Calculated properties

Formula	Space group	Case	Method	Remark	Result	observed
antiperovskite OSnSr₃	Pm-3m	-1.6% uniaxial strain along [001]	MACE-MPA-0+D3(BJ) (machine-learned potential)	-	lowest optical phonon at the zone centre (negative if imaginary) 76.41 cm⁻¹	-
Be₂SSe	P-4m2	-1.6% uniaxial strain along [110]	GGA-PBEsol	-	volume 15 Å³/atom	-
Cd₅HgS₆	P1	-	LDA	doubtful: it includes the strain energy of another functional's geometry	energy of mixing from HgS and CdS in the P3221 structure 4.106 meV/atom	-
V4CN3	P2/m	-	r2SCAN+SOC	-	formation energy -1.0 eV/atom	-
CoGeHfMn	F-43m	-	HSE	-	volume 13 Å³/atom	-
NPtTi₃	Pm-3m	-	TPSS	-	volume 14 Å³/atom	-
Mg2In3GaO8	R-3m	on the lattice of Cd2In3GaO8	HISS	-	calculated band gap 4.1 eV	-
Ta₄VW	P4/mmm	-	LDA	-	volume 16 Å³/atom	-
S₆SeTeW₄	Cm	-	r2SCAN+D3(BJ)	-	formation energy -0.8 eV/atom	-
Cd2Sn2As2BiSb	C2	at 0.5 GPa	r²SCAN	-	lowest optical phonon at the zone centre (negative if imaginary) 32.74 cm⁻¹	-
MgLaCu2	Fm-3m	-	HSE12s	-	volume 21 Å³/atom	-
AgCdCu	I4mm	-	HSE	-	formation energy 0.0 eV/atom	-
GeSb₄SiZn₂	I-4	-	GGA-PBEsol	-	shear modulus (Hill average) 30.52 GPa; Young's modulus (Hill average) 77.17 GPa; highest zone-centre vibration of the computed cell 328.7 cm⁻¹; energy of mixing from ZnGeSb2 and ZnSiSb2 in the I-42d structure 0.158 meV/atom; Poisson's ratio (Hill average) 0.264; longitudinal speed of sound in a polycrystal 4.194 km/s	-
InAsO4	Cmmm	-	r²SCAN	-	lowest optical phonon at the zone centre (negative if imaginary) 80.37 cm⁻¹	-
Pb₄SSe₂Te	R3m	at 4 GPa	r²SCAN	-	calculated smallest direct gap 0.565 eV	-
In₂Mg₃Zn	P4/mmm	-	WC+SOC	-	calculated band gap 0.0 eV	-
Y2Se3	C2/m	-	HSE	doubtful	mean electron effective mass 0.39 m_e	-
AlCaGa₂Mg	I-4m2	-	r²SCAN	-	resistivity times mean free path, ρλ (along c) 36.43 10⁻¹⁶ Ω m²	-
In2Ga2AlAs5	I-4m2	-	PET-OMAD-S (machine-learned potential)	-	shear modulus (Hill average) 29.79 GPa; Young's modulus (Hill average) 76.65 GPa; elastic constant C11 107.7 GPa; elastic constant C12 25.06 GPa; elastic constant C13 46.50 GPa; elastic constant C33 86.95 GPa	-
AuRh₃Ta₄	I4/mmm	-	SCAN	doubtful: it includes the strain energy of another functional's geometry	formation energy -0.5 eV/atom	-
As₃Ga₃InP	P3m1	-	r2SCAN+SOC	-	formation energy -0.4 eV/atom	-
β-cristobalite O₂Si	I-42d	-	PET-OMat-S (machine-learned potential)	-	volume 16 Å³/atom	O2Si (P3221): volume 13.03 Å³/atom (diffraction)
HfSnZr	P4/nmm	-	r²SCAN	-	formation energy -0.5 eV/atom	-
Cd₅S₄Te₂Zn	P3m1	-	Stillinger-Weber (force field)	-	shear modulus (Hill average) 29.81 GPa; Young's modulus (Hill average) 77.06 GPa; elastic constant C11 103.8 GPa; elastic constant C12 41.54 GPa; elastic constant C13 40.38 GPa; elastic constant C33 104.7 GPa	-
cubic SZn	-	+3% uniaxial strain along [110], other dimensions held	GLLB-SC	-	calculated band gap 3.4 eV	SZn (sphalerite, F-43m): band gap 3.8 eV (p-type)
AlCa₃	Pm-3m	-	LDA	-	bulk modulus 27 GPa	-
Sr2Li3Al4Si	P-4m2	-	r²SCAN	-	phonon-limited resistivity at 300 K 48 μΩ cm	-
FePb₃SeTe₃	R3m	-	r²SCAN	not the ground state	net magnetic moment 0.5 μB/atom	-
beta1-AlCu₃	Fm-3m	-1% biaxial strain in the (111) plane	r²SCAN	-	volume 12 Å³/atom	-
C₄GeSi₃Sn₂	I-4m2	-	MACE-MPA-0 (machine-learned potential)	-	bulk modulus 132 GPa	-
HfO₃Sr	R-3c	-	GGA-PBEsol	-	volume 13 Å³/atom	-
AuH₃Rb	I4/mmm	-	optPBE-vdW	-	elastic constant C33 32.58 GPa; elastic constant C44 9.70 GPa; highest zone-centre vibration of the computed cell 1895 cm⁻¹; Poisson's ratio (Hill average) 0.236; longitudinal speed of sound in a polycrystal 2.269 km/s; transverse speed of sound in a polycrystal 1.333 km/s	-